Simulation summary

| formula | symmetry | theory | result |
|---|---|---|---|
| half-Heusler HfPtGe | - | r²SCAN+rVV10 | average volume per atom 19 Å^3/atom |
| CsBa₂Br₃Cl₂ | P2₁/c | an estimate of Eu²⁺'s light (r²SCAN+U ΔSCF and a learned potential's force constants) | estimated Stokes shift of the Eu²⁺ emission 0.15 eV; estimated FWHM of the Eu²⁺ emission band at room temperature 150 meV |
| LaZrSn | P4/nmm | GGA-PBE | formation enthalpy -0.6 eV per atom |
| K₂Au₂ZrTe₄ | P4₂/mcm | r²SCAN+rVV10 | density ρ 6.16 g/cm^3; energy above the convex hull of competing phases 27 meV atom⁻¹; cohesive energy 3.66 eV per atom |
| Rb₃Li₅GeO₆ | Cccm | r²SCAN | total magnetic moment per atom 0.0 μ_B/atom |
| Gd₂GeI₂ | P3̄m1 | r²SCAN+rVV10 | largest site-resolved magnetic moment 7.06 μ_B; saturation magnetisation μ_0M_s 0.00 T; energy of the lowest non-ferromagnetic order relative to the ferromagnetic state -14 meV per magnetic atom |
| ThAl₂Si | P3̄m1 | r²SCAN | total magnetic moment per atom 0.0 μ_B/atom |
| 4H-SiC, doped with 10^16 cm⁻³ B, grown at 1800 °C with anion share 0.9 | - | VASP (PBEsol with hybrid band edges) | log10 of the hole concentration in cm⁻³ 14.65; log₁₀(compensating charge density/cm⁻³) 13.49; log10 dopant solubility [cm^-3] 18.95; supersaturation Δμ -1.58 eV |